Calculated properties

| compound | space group | functional | atomic volume [Å³/atom] | lab value |
|---|---|---|---|---|
| Ru2BiPb3 | C2/m | DFT (PBEsol) | 24 | - |
| tetragonal Ta₂NbW₅ | I4/mmm | PET-MAD-S 1.6 (machine-learned potential) | 17 | - |
| orthorhombic CdPtSi | Pnma | PET-OMAD-S (machine-learned potential) | 16 | - |
| triclinic TiTa₄Mo | P1̄ | PET-OMat-S (machine-learned potential) | 18 | - |
| monoclinic Ba₃SrAg₄As₂Sb₂ | Cm | MACE-MPA-0 (machine-learned potential) | 29 | - |
| TiWGe2Si2 | F222 | HISS | 14 | - |
| TiTaMo4 | Cmmm | EAM (force field) | 16 | - |
| monoclinic TaNb₂Al₉ | C2/m | PET-OMat-S (machine-learned potential) | 16 | - |
| orthorhombic MgHg₄Se₃STe | C222₁ | DFT (r2SCAN) | 29 | - |
| Pt8CuAg | P4/m | DFT (r2SCAN) | 15 | - |
| NbPdSi | P-62m | PET-OMat-S (machine-learned potential) | 15 | - |
| hexagonal PdZn₅ | P6̄2m | DFT (r2SCAN) | 14 | - |
| Ti6O | Cmmm | DFT (PBEsol) | 15 | Ti6O (P-31m): volume = 15.43 Å³/atom (diffraction) |
| orthorhombic Mg₆Pt₈ZnCd | Cmmm | DFT (r2SCAN) | 15 | - |
| RbNa2Au3BiSb | R3m | SOGGA11 | 29 | - |
| orthorhombic Ta₃V₂Ni | Cmmm | DFT (r2SCAN) | 15 | - |
| cubic TbHg | Pm3̄m | PET-OMat-S (machine-learned potential) | 26 | volume = 25.12 Å³/atom (diffraction) |
| CuAg3Ga2Al2Te8 | C2 | hybrid DFT (HSE06) | 30 | - |
| CrIr | P-6m2 | DFT (r2SCAN) | 13 | - |
| BeZn2Te2Se | Cm | PBE0+SOC | 25 | - |
| RhPd3 | I4/mmm | PET-OMat-S (machine-learned potential) | 15 | - |
| orthorhombic Hf₂Zr₂CN | Cmmm | PET-OMat-S (machine-learned potential) | 16 | - |
| Mo2W2Cr9 | R3m | DFT (PBEsol) | 13 | - |
| monoclinic Ag₄Au₄Al | Cm | PET-OMAD-S (machine-learned potential) | 17 | - |
| MnFe2Co3 | Cmmm | PET-OMat-S (machine-learned potential) | 11 | - |
| orthorhombic Zr₄SnC₂As | Amm2 | DFT (PBEsol) | 17 | - |
| monoclinic InAl₄AsSb₃P | Cm | hybrid DFT (HSE06) | 27 | - |
| DyOCl | P4/nmm | DFT (PBEsol) | 16 | - |
| In4PAsSb2 | Amm2 | DFT (PBEsol) | 31 | - |
| monoclinic FeCoNi₃ | Cm | MEAM (force field) | 11 | - |
| Heusler ScCu2Ga | Fm-3m | r2SCAN+SOC | 14 | volume = 14.59 Å³/atom (diffraction) |
| monoclinic Mn₆CoNiP₈ | Cm | DFT (PBEsol) | 11 | - |